Computed values

Formula, Space group, Case, Functional, Formation enthalpy [eV per atom], measured
Er2Au, #62, -, r²SCAN, -0.75, -
CaCo2Ni3P3, #63, without spin polarization, r²SCAN, -0.73, -
MgFe2Ni6Ge4, #191, -, r²SCAN, -0.13, -
Na3MgNbO5, #15, -, r²SCAN, -2.52, -
PbI2, #12, -, PBE, -0.60, "PbI2 (P-3m1): formation enthalpy = -175 kJ/mol, or -0.606 eV per atom"
Fe2NiIrPt, #44, -, r²SCAN, -0.17, -
Tl4Te3S8, #166, -, PBE, -0.06, -
BaBi2O4Cl, #65, -, r2SCAN+rVV10, -1.67, -
BaZnSi, P63/mmc, -, r²SCAN, -0.47, -
Cr2NiSb3, #155, -, r²SCAN, -0.13, -
BiOsO4, #13, -, r²SCAN, -1.17, -
NaCuMnSe2, #186, -, r²SCAN, -0.84, -
C49-TiSi2, -, -, PBE, -0.56, "TiSi2 (orthorhombic, Fddd): formation enthalpy = -42.9 kcal/mol"
BaBeAs2, Imm2, -, PBE, -0.68, -
U2As3, P4/nmm, -, PBE, -0.66, -
CsNiCrF6, Imma, -, r2SCAN+U, -2.88, -
ScSbO4, #82, -, HSE06, -2.13, -
RhRuBr6, P-31m, -, r2SCAN+rVV10, -0.44, -
Li2ZnGeS4, #82, -, HSE06, -1.01, -
Ti2TaCo2Si3, #63, -, PBE, -0.75, -
VRe6B3, #186, -, r²SCAN, -0.35, -
La5IrPb3, #193, -, r²SCAN, -0.83, -
Sr2CuRuO6, R-3, -, r²SCAN, -1.89, -
LiMg4GaO6, #69, -, HSE06, -2.55, -